DFT results

According to DFT-PBEsol, monoclinic NiTlS in No. 12 has a bulk modulus of 39 GPa. At the DFT-r2SCAN level, tetragonal Hf3B2 in No. 127 shows an average volume per atom of 14.5 A^3/atom. According to GFN1-xTB (tight binding), tetragonal Pd7Cu in No. 139 has a bulk modulus of 139 GPa. At the revPBE0 level, cubic neon (Ne) in No. 229 ((001) biaxial strain, ε = +3%) shows a theoretical min. direct gap of 15.77 eV. As measured, unstrained Ne (solid, Fm-3m) has a band gap of 21.5 eV (solid). At the rVV10 level, rhombohedral selenium (Se) in No. 166 shows an average volume per atom of 26.8 A^3/atom. When Se (P21/c) is measured, the volume is 29.25 Å³/atom (150 K, diffraction). At the DFT-r2SCAN level, LaLiGa in P63/mmc shows a lowest Γ-point phonon frequency excluding acoustic modes (imaginary reported as negative) of 59.03 cm⁻¹. According to evGW@r2SCAN, tetragonal MgMnSe2 in No. 115 has a theoretical energy gap of 3.16 eV. According to N12, MnGe4Se5 in I4 (remark: not the ground state) has a net magnetization of 0.50 Bohr magnetons per atom. At the DFT-PBEsol level, monoclinic yttrium disulfide (YS2) in No. 14 shows a lowest Γ-point phonon frequency excluding acoustic modes (imaginary reported as negative) of 90.54 cm⁻¹. According to PET-OMAD-S+D3(BJ) (machine-learned potential), tetragonal Ba4SbTe2Br in No. 139 (remark: without LO-TO splitting) has a highest optical phonon frequency at Γ of 118 cm⁻¹. According to DFT-HSE06, orthorhombic Co2Ag3Cu3 in No. 38 has a net magnetization of 0.53 Bohr magnetons per atom. At the MACE-MPA-0 (machine-learned potential) level, orthorhombic ScMnAl in No. 74 shows a Hill-averaged shear modulus G_H of 50.60 GPa, an E_Hill of 126.9 GPa, a ν_H of 0.254, a polycrystalline P-wave velocity of 6.016 km s⁻¹, a transverse sound velocity v_t of the polycrystalline aggregate of 3.454 km s⁻¹ and a Debye characteristic temperature from elastic data of 448.1 K. According to DFT-HSE06, LiBaOH in P4/nmm has a theoretical min. direct gap of 3.369 eV. At the MACE-MPA-0 (machine-learned potential) level, monoclinic Nb2Co7 in No. 12 shows a Hill-averaged shear modulus G_H of 83.32 GPa, an E_Hill of 223.6 GPa, a ν_H of 0.342, a polycrystalline P-wave velocity of 6.209 km s⁻¹, a transverse sound velocity v_t of the polycrystalline aggregate of 3.042 km s⁻¹ and a Debye characteristic temperature from elastic data of 441.1 K. According to DFT (LDA), orthorhombic Bi2GeO5 in No. 36 (-3.6% strain applied along the [010] axis) has a theoretical energy gap of 2.51 eV. In the lab, Bi2GeO5 (orthorhombic, Cmc21) shows an optical gap of 3.35 eV (powder, nanostructure, from absorption edge near 370 nm, nanosheet microflowers, UV-vis diffuse reflectance). At the DFT-PBEsol level, orthorhombic Al2BAs3 in No. 44 (applied [001]–[100] shear of +0.75%) shows an elastic strain energy of 0.220 meV/atom and a shear stress σ_s of 0.481 GPa. At the DFT-PBEsol level, monoclinic Na5AgAs2S8 in No. 6 (uniaxially strained by +1.5% along [010], zero transverse strain) shows an elastic strain energy of 0.456 meV/atom and a uniaxial tensile stress (negative in compression) of 0.562 GPa. At the DFT-PBEsol level, 2H-copper gallium oxide (remark: doubtful) shows an orientationally averaged effective hole mass (harmonic average) of 3.374 m₀. At the PET-MAD-S 1.6 (machine-learned potential) level, a nanosheet of magnesium dichloride (MgCl2) (in-plane strain: -0.5%, biaxial) shows an elastic strain energy of 0.315 meV/atom and a mean normal membrane stress (tension positive) of -0.266 N/m. According to MACE-MPA-0 (machine-learned potential), SnGeBi4Se8 in R3m has a formation energy per atom of -0.31 eV/atom. At the r2SCAN+SOC level, tetragonal CuInSb in No. 107 shows an average volume per atom of 21.7 A^3/atom. At the GLLB-SC level, cubic fluorine (F) in No. 217 (remark: doubtful: the pseudopotential, basis or grid may have caused an error) shows an orientationally averaged effective hole mass (harmonic average) of 1.710 m₀. At the DFT-r2SCAN level, monoclinic ZrGe2Si3N8 in No. 9 (remark: doubtful: two programs disagree under PBEsol) shows a m_e* of 0.45 m₀. According to DFT (LDA), monoclinic LiCdAlTe3 in No. 8 has a m_e* of 0.17 m₀.